Calculated properties

- BaCl2 (space group Pnma), on the lattice of BaBr2: PBEsol theoretical lowest direct bandgap 5.095 eV
- PbSiSe3 (space group R3m): PET-MAD-S 1.6 (machine-learned potential) (remark: doubtful: it includes the strain energy of another functional's geometry) E_form -0.31 eV/atom
- ZnSnO2 (space group P4mm): LDA (remark: without LO-TO splitting) ω_max(Γ) 548 cm^-1
- Pd2Si (space group P63/mmc), at 10 GPa: r²SCAN density of states within about 0.2 eV of the Fermi energy 0.406 states/eV per atom
- ZrTi4N5 (space group C2/m): PBE theoretical E_g 0.00 eV
- Cr2AlC MAX phase (space group P63/mmc): PBEsol average volume per atom 10.8 Å³/atom
- ordered Rb0.5Li0.5CuBr3 (space group I-4m2), pressurized to 1.5 GPa: PBEsol average volume per atom 24.7 Å³/atom
- Ga5AlP6 (space group P3m1), +1% uniaxial strain along [1-100], other dimensions held: PBE mean nearest-neighbor separation 2.388 Å, shortest bond length from P to its first coordination sphere 2.385 Å, maximum first-shell bond length around phosphorus 2.399 Å
- La2Lu2N3F3 (space group Pm): HSEsol theoretical lowest direct bandgap 3.030 eV
- Al2CO (space group R3m), on the lattice of Ga2CO: PBE (remark: without LO-TO splitting) ω_max(Γ) 696 cm^-1
- ordered CuIn0.5Al0.5O2 (space group P-3m1), +2% isotropic strain within the (10-10) plane: PBEsol minimum optical phonon frequency ω_min at the Γ point (imaginary modes negative) 58.05 cm^-1
- Li2GeTeO6 (space group R3), -0.5% isotropic strain within the (11-20) plane: PBE average volume per atom 9.7 Å³/atom
- RuNbS4, ultrathin sheet: revPBE WF 4.96 eV
- ordered Sc0.5In0.5N (space group P4/mmm): PBE (remark: without LO-TO splitting) ω_max(Γ) 492 cm^-1
- Y2C2N4O (space group C2/c), +0.5% isotropic strain within the (001) plane: HSE06@PBE theoretical E_g 4.82 eV
- BaMn2Bi2 (space group I4/mmm), +1.2% isotropic strain within the (100) plane: PBEsol maximum local spin moment 3.724 μ_B, elastic strain energy 1.603 meV/atom, average in-plane stress (tensile positive) 0.892 GPa; vs observed: unstrained BaMn2Bi2 (ThCr2Si2-type, I4/mmm): ordered moment = 3.83 μB (single crystal, for Mn, 4 K, single-crystal neutron diffraction)
- Ru2SbS (space group Pmm2): LDA average volume per atom 15.9 Å³/atom
- Sc2GaAlO6 (space group R3), -3% biaxial strain in the (0001) plane: PBEsol (0001) out-of-plane strain 2.576 %
- Li2MgCd (space group Fm-3m): LDA density of states within about 0.2 eV of the Fermi energy 0.342 states/eV per atom, average Fermi velocity 9.825 10⁵ m/s
- Ga2Al4NP5 (space group P3m1): PBEsol average volume per atom 18.8 Å³/atom
- VW3 (space group Cmmm), +1.6% isotropic strain within the (010) plane: r²SCAN density of states within about 0.2 eV of the Fermi energy 0.471 states/eV per atom, average Fermi velocity 5.865 10⁵ m/s, average in-plane stress (tensile positive) 6.618 GPa
- Li2NdIn (space group Fm-3m): PBE (remark: not the ground state) maximum local spin moment 3.178 μ_B
- CuZnSn2O6 (space group R3), pressurized to 4 GPa: PBE cell length a 5.330 Å, lattice parameter c 14.03 Å, calculated density 6.671 g/cc, mean nearest-neighbor separation 2.045 Å, shortest bond length from Sn to its first coordination sphere 2.050 Å, maximum first-shell bond length around tin 2.151 Å
- Fe2CoPdB2 (space group Cm): PBEsol net magnetization 0.89 Bohr magnetons per atom
- TaMnFe4 (space group P-6m2): PBEsol spin polarization P close to the Fermi level -0.07 %, maximum local spin moment 2.966 μ_B
- ordered ZnS0.5Se0.5 (space group P3m1): PBE average volume per atom 21.8 Å³/atom
- MnZnS2 (space group P-3m1): PET-OMat-S (machine-learned potential) (remark: not the ground state) average volume per atom 17.2 Å³/atom
- B4SbP3 (space group P-43m), (110) in-plane biaxial strain of +3%, no out-of-plane cell relaxation: PBE harmonic mean of the directional hole effective masses 0.295 m_0, elastic strain energy 25.72 meV/atom, average in-plane stress (tensile positive) 9.838 GPa
- HfZr2O6 (space group I4/mmm): revPBE (remark: doubtful: it includes the strain energy of another functional's geometry) E_form -3.35 eV/atom
- ordered LuTa0.5Nb0.5O4 (space group Immm), ε_[001] = +1.2%, uniaxial: PBEsol harmonic mean of the directional hole effective masses 2.537 m_0, elastic strain energy 1.487 meV/atom, uniaxial stress (tension positive) 3.446 GPa
- Cr2WHfN4 (space group P3m1), on the lattice of Cr2WMoN4: PBEsol (remark: doubtful) density of states within about 0.4 eV of the Fermi energy 0.488 states/eV per atom
- phi-AgIn2 (space group I4/mcm): PET-OMAD-S (machine-learned potential) average volume per atom 21.7 Å³/atom; vs observed: volume = 22.17 Å³/atom (diffraction)